Calculated properties

Within PBE, WO3 (space group Pm-3m) (-0.75% biaxial strain in the (001) plane) is found to have a volume of 13.8 Å³/atom. In the lab, unstrained WO3 (P21/c) shows a volume of 13.22 Å³/atom (diffraction).

Within Stillinger-Weber (force field), Zn$_6$HgTe$_7$ (space group R3m, rhombohedral) is found to have a volume of 29.1 Å³/atom.

ordered MoS$_{0.5}$Te$_{1.5}$ (space group P3m1, trigonal) (-1% biaxial strain in the (0001) plane) was studied in rev-vdW-DF2, where its directional harmonic mean hole mass ⟨1/m$_h$*⟩⁻¹ equals 1.549 m0, its ΔE vs. the undeformed cell equals 2.759 meV atom⁻¹ and its mean in-plane stress (negative in compression) equals -1.823 GPa.

HfZr2TiO8 (space group I-4) (+1.5% biaxial strain in the (110) plane, other dimensions held) was studied in PBE, where its ΔE vs. the undeformed cell equals 4.873 meV atom⁻¹ and its mean in-plane stress (negative in compression) equals 4.815 GPa.

Ga3SbS4 (space group I4/mmm) (-4.5% biaxial strain in the (001) plane) was studied in RPBE (remark: doubtful), where its DOS near E$_F$ (about ±0.2 eV) equals 0.348 states/eV per atom.

Li$_3$Al$_2$ (space group R-3m, rhombohedral) (+2% biaxial strain in the (0001) plane) was studied in PET-MAD-S 1.6 (machine-learned potential), where its volume equals 17.0 Å³/atom.

MgZn$_2$O$_3$ (space group P3m1, trigonal) (P3m1 order with 17% unlike pairs) was studied in PBE, where its total energy with respect to the P3m1 configuration with 33% unlike-atom pairs equals 2.351 meV atom⁻¹.

Au$_2$Ge$_2$S$_5$ (space group P-3m1, trigonal) was studied in LDA (VWN) (remark: doubtful), where its DOS near E$_F$ (about ±0.2 eV) equals 0.525 states/eV per atom.

HfTi$_6$N$_7$ (space group I4/mmm, tetragonal) (+1% biaxial strain in the (001) plane) was studied in r2SCAN, where its DOS near E$_F$ (about ±0.4 eV) equals 0.418 states/eV per atom, its ΔE vs. the undeformed cell equals 3.851 meV atom⁻¹ and its mean in-plane stress (negative in compression) equals 6.276 GPa.

Within r2SCAN, HfSi7C8 (space group Pm) is found to have a volume of 11.0 Å³/atom.

Hf$_4$CN$_2$ (space group I-4m2, tetragonal) was studied in WC, where its DOS near E$_F$ (about ±0.2 eV) equals 0.575 states/eV per atom.

SrSnO3 (space group P4/mbm) (+0.8% biaxial strain in the (001) plane) was studied in rigid-ion Morse (force field), where its volume equals 13.5 Å³/atom. In the lab, unstrained SrSnO3 (Pnma) shows a volume of 13.13 Å³/atom (diffraction).